Calculated properties

Crystal, Symmetry, System, Method, Remark, Highest zone-center phonon [cm-1], experimental value
rhombohedral PbCdSe2, R-3m, -, DFT-PBE, without LO-TO splitting, 145, -
gray tin (Sn), -, +1% biaxial strain in the (001) plane, DFT-PBE, without LO-TO splitting, 180, "Sn (diamond cubic (alpha-Sn), Fd-3m): highest zone-centre phonon 198 cm⁻¹ (film, 300 K, Raman spectroscopy)"
hexagonal TaWCo6, P-6m2, -, DFT-PBEsol, without LO-TO splitting, 313, -
rock-salt ZrC, -, at 16 GPa, DFT-PBEsol, without LO-TO splitting, 494, "ZrC (Fm-3m) at ambient pressure: zone-centre TO phonon 13 THz (zone-centre optical mode, TO and LO not distinguished)"
rhombohedral In2S3, R-3c, -, PET-OMAD-S (machine-learned potential), without LO-TO splitting, 334, "In2S3 (tetragonal defect spinel, I41/amd): highest zone-centre phonon 367 cm⁻¹ (Raman scattering)"
CsCl-type LaCd, Pm-3m, at 3 GPa, DFT-PBEsol, without LO-TO splitting, 116, -
TaWN, P3m1, -, PET-MAD-S 1.6 (machine-learned potential), without LO-TO splitting, 552, -
trigonal SrAl2Ga2, P-3m1, -, DFT-PBEsol, without LO-TO splitting, 260, -
tetragonal PbWO4, -, -, PET-OMAD-S (machine-learned potential), without LO-TO splitting, 887, "highest zone-centre phonon 905 cm⁻¹ (scheelite, Ag W-O stretch, Raman)"
rhombohedral Ca2PI, R-3m, at 8 GPa, DFT-PBEsol, without LO-TO splitting, 303, -
tetragonal MgC2, I4/mmm, -, DFT-PBEsol, without LO-TO splitting, 1899, -
hcp Ag, P6_3/mmc, +1% uniaxial strain along [1-100], revPBE, without LO-TO splitting, 169, -
trigonal PtCuAl3, P3m1, -, EAM (force field), without LO-TO splitting, 332, -
anti-NiAs-type NbN, -, -, DFT-PBEsol, without LO-TO splitting, 661, -
MgZnO2, R-3m, -, DFT-PBEsol, without LO-TO splitting, 535, -
vacancy-ordered double perovskite Cs2HfI6, -, -, DFT-PBEsol, without LO-TO splitting, 151, -
alpha-Ti, -, "-3.6% biaxial strain in the (0001) plane, other dimensions held", spline MEAM (force field), without LO-TO splitting, 237, -
rhombohedral TlBiSe2, R-3m, -, DFT-PBEsol, without LO-TO splitting, 144, -
cubic TaWMoRu, F-43m, -, DFT-PBEsol, without LO-TO splitting, 234, -
pyrite-type MgTe2, Pa-3, -, PET-OMAD-S (machine-learned potential), without LO-TO splitting, 227, -
tetragonal TiTaW2, P4mm, -, MACE-MPA-0 (machine-learned potential), without LO-TO splitting, 245, -
cristobalite-type BPO4, -, +1.5% biaxial strain in the (100) plane, DFT-PBEsol, without LO-TO splitting, 1100, -
cubic LiAlSi, F-43m, -2% biaxial strain in the (110) plane, PBEsol+D3(BJ), without LO-TO splitting, 421, -
sperrylite (PtAs2), -, -, DFT-PBEsol, without LO-TO splitting, 281, -
rhombohedral Ca2N, R-3m, +1.5% biaxial strain in the (0001) plane, DFT-PBEsol, without LO-TO splitting, 390, -
hexagonal NiTe, P6_3/mmc, on the lattice of PdTe, DFT (LDA), without LO-TO splitting, 113, -
tetragonal Mg2HgSSe2, I-4m2, -, PET-OMat-S (machine-learned potential), without LO-TO splitting, 302, -
cubic LaZn, Pm-3m, -, DFT-PBEsol, without LO-TO splitting, 123, -
alpha-YC2, -, -2% uniaxial strain along [001], DFT-PBE, without LO-TO splitting, 1679, -
Heusler YCu2In, -, -, DFT-PBEsol, without LO-TO splitting, 192, -
hexagonal ZrNb2C, P6_3/mmc, -, DFT-PBEsol, without LO-TO splitting, 635, -
cuprite-type Ag2O, -, at 6 GPa, DFT-PBEsol, without LO-TO splitting, 623, "Ag2O (Pn-3m) at ambient pressure: highest zone-centre phonon 540 cm⁻¹ (powder, 300 K, far-infrared absorption)"